With r²SCAN, we obtain for Sn7S5SeTe (R3m) (remark: doubtful: the gap is so narrow that the bands may be inverted) an effective mass of electrons of 0.15 m_e. With r2SCAN+D3(BJ), we obtain for calcium astatide (P-3m1) (under biaxial strain of +2% in the (0001) plane) a computed minimum vertical band gap of 3.458 eV. Calculations on TiIr2 (Cmcm) with HSE06 yield a computed band gap Eg of 0.00 eV. With LDA, we obtain for simple cubic arsenic an average DOS within approximately ±0.4 eV of the Fermi level of 0.309 states/eV per atom. Calculations on SrMgNiPdSi2 (P2/m) with MS-PBEl yield a computed band gap Eg of 0.00 eV. With HSE06, we obtain for CdZn3S4 (I-42m) a computed band gap Eg of 2.90 eV. In the lab, Cd0.25Zn0.75S (alloy, P63mc) shows a band gap of 3.2 eV (film, optical absorption). With GGA-PBEsol, we obtain for ordered Sn0.6Si0.4 (Imma) an atomic volume of 28.3 Å³ per atom. With vdW-DF-cx, we obtain for LuInCl6 (C2) (remark: doubtful: it includes the strain energy of another functional's geometry) a total energy with respect to the C2/c-ordered phase of 8.449 meV per atom.